1. C18H4F4N4S4 in P-1, triclinic, under 3 GPa: r2SCAN+D3(BJ) cell volume per atom 10 Å3/atom [experiment: C18H4F4N4S4 (P-1) at ambient pressure: volume 12.15 Å³/atom (93 K, diffraction)]
2. KO3I in P21/m: PBEsol lowest zone-center optical phonon frequency (negative if imaginary) 40.13 1/cm, one-third of the trace of the high-frequency dielectric tensor 3.215, static refractive index n(0) averaged over directions 1.793 [experiment: KO3I (monoclinic): refractive index 1.7 (single crystal, at 589 nm, least principal value)]
3. V7Mo2 in C2/m, monoclinic: PET-OMat-S (machine-learned potential) bulk elastic modulus 185 GPa
4. VMn3 in Pm-3m, cubic: r2SCAN+SOC density of electronic states g(E) within roughly 0.2 eV on either side of the Fermi level 1.398 states/eV per atom
5. Ga3B5N6As2 in Pmm2: rev-vdW-DF2 volumetric mass density 3.804 g/cm^3, average nearest-neighbor distance ⟨dNN⟩ 1.625 angstrom, unit-cell edge length a 2.868 angstrom, b 6.387 angstrom, c 11.85 angstrom, mean first-shell distance ⟨R⟩ for the Ga site 1.800 angstrom
6. Cr2Fe5Pd3 in P2/m, monoclinic, +1.12% shear deformation between [001] and [010]: r2SCAN (remark: doubtful: the cells may be in different spin or electronic states, so their differences needn't come from the stated change) average nearest-neighbor distance ⟨dNN⟩ 2.585 angstrom, shortest Cr–neighbor distance in the first coordination shell 2.510 angstrom, longest Cr–X distance (X = first-shell neighbor) 2.720 angstrom
7. Sc3IrRhPb in I4/mmm, tetragonal: GAM cell volume per atom 20 Å3/atom
8. Sr2ScTaO6 in P4/mmm, tetragonal: SevenNet-0 (machine-learned potential) (remark: without LO-TO splitting) highest-frequency Γ mode without LO–TO splitting 772 1/cm